{"compound": "V2CN", "space_group": "P-6m2", "method": "DFT (PBEsol)", "formation enthalpy [eV/atom]": -0.80}
{"compound": "ordered CdSe0.75S0.25", "space_group": "No. 215", "method": "MS2", "remark": "doubtful: it includes the strain energy of another functional's geometry", "formation enthalpy [eV/atom]": -0.58}
{"compound": "zinc-blende SeZn", "space_group": "No. 216", "method": "TPSS", "remark": "doubtful: it includes the strain energy of another functional's geometry", "formation enthalpy [eV/atom]": -0.68, "observed": "formation enthalpy = -163 kJ/mol"}
{"compound": "AlInNSb", "space_group": "No. 160", "method": "MACE-MPA-0 (machine-learned potential)", "formation enthalpy [eV/atom]": -0.07}
{"compound": "Ga3NP2", "space_group": "No. 156", "method": "SevenNet-0 (machine-learned potential)", "formation enthalpy [eV/atom]": -0.22}
{"compound": "B6Y", "space_group": "No. 221", "method": "DFT (r2SCAN)", "formation enthalpy [eV/atom]": -0.47}
{"compound": "MoPt2-type Pt2V", "method": "DFT (PBEsol)", "formation enthalpy [eV/atom]": -0.58, "observed": "formation enthalpy = -111.6 kJ/mol (direct synthesis calorimetry at 1473 K)"}
{"compound": "D022 Ga3Nb", "method": "DFT-LDA", "formation enthalpy [eV/atom]": -0.36}
{"compound": "PdAgSnSb", "space_group": "P3m1", "method": "DFT (PBE)", "formation enthalpy [eV/atom]": -0.18}
{"compound": "PdRu3", "space_group": "No. 221", "method": "PW91", "remark": "doubtful: it includes the strain energy of another functional's geometry", "formation enthalpy [eV/atom]": 0.26}
{"compound": "Ga3N2Sb", "space_group": "I-4m2", "method": "DFT-LDA", "formation enthalpy [eV/atom]": -0.23}
{"compound": "TaW2", "space_group": "I4/mmm", "method": "PET-OMAD-S (machine-learned potential)", "formation enthalpy [eV/atom]": -0.09}
{"compound": "Ru2Ta3W", "space_group": "No. 123", "method": "AM05", "formation enthalpy [eV/atom]": -0.28}
{"compound": "rock-salt MgS", "space_group": "Fm-3m", "method": "DFT (PBEsol)", "formation enthalpy [eV/atom]": -1.49, "observed": "formation enthalpy = -346 kJ/mol (298.15 K)"}
{"compound": "CNNb4Si2", "space_group": "No. 164", "method": "DFT (PBEsol)", "formation enthalpy [eV/atom]": -0.75}
{"compound": "HfNbB2", "space_group": "R-3m", "method": "DFT (r2SCAN)", "formation enthalpy [eV/atom]": -0.61}
{"compound": "AlAs2NSb2", "space_group": "No. 119", "method": "DFT (PBEsol)", "formation enthalpy [eV/atom]": 0.27}
{"compound": "ZnInGaSe4", "space_group": "I-4", "method": "DFT-LDA", "formation enthalpy [eV/atom]": -0.59}
{"compound": "AlCdInSe4", "space_group": "No. 82", "method": "rSCAN", "remark": "doubtful: it includes the strain energy of another functional's geometry", "formation enthalpy [eV/atom]": -0.85}
{"compound": "BePd2", "space_group": "I4/mmm", "method": "DFT (PBEsol)", "formation enthalpy [eV/atom]": -0.52}
{"compound": "KLaTe2", "space_group": "No. 166", "method": "DFT-LDA", "formation enthalpy [eV/atom]": -1.46}
{"compound": "Al3P2N", "space_group": "Cmc21", "method": "DFT (PBE)", "formation enthalpy [eV/atom]": -0.79}
{"compound": "Al2NiRu", "space_group": "No. 225", "method": "DFT (r2SCAN)", "formation enthalpy [eV/atom]": -0.74}
{"compound": "ZrCu2Zn", "space_group": "Fm-3m", "method": "DFT-LDA", "formation enthalpy [eV/atom]": -0.26}
{"compound": "Al4PAsSb2", "space_group": "I-42m", "method": "DFT (PBEsol)", "formation enthalpy [eV/atom]": -0.26}
{"compound": "CMoNbRu", "space_group": "No. 187", "method": "PET-MAD-S 1.6 (machine-learned potential)", "formation enthalpy [eV/atom]": -0.20}
{"compound": "ZrPtGe", "space_group": "F-43m", "method": "SevenNet-l3i5 (machine-learned potential)", "formation enthalpy [eV/atom]": -1.01}
{"compound": "Al2As2La", "space_group": "No. 164", "method": "DFT (r2SCAN)", "formation enthalpy [eV/atom]": -0.65}
{"compound": "NSiTi", "space_group": "No. 109", "method": "PW91", "remark": "doubtful: it includes the strain energy of another functional's geometry", "formation enthalpy [eV/atom]": -0.50}
{"compound": "B2 RhY", "space_group": "No. 221", "method": "rev-vdW-DF2", "formation enthalpy [eV/atom]": -0.86, "observed": "formation enthalpy = -152.2 kJ/mol (powder, direct synthesis calorimetry at 1473 K)"}
{"compound": "FInO", "space_group": "No. 166", "method": "MS2", "remark": "doubtful: it includes the strain energy of another functional's geometry", "formation enthalpy [eV/atom]": -2.05}
{"compound": "CInLu3", "space_group": "No. 221", "method": "PET-OMAD-S (machine-learned potential)", "formation enthalpy [eV/atom]": -0.57}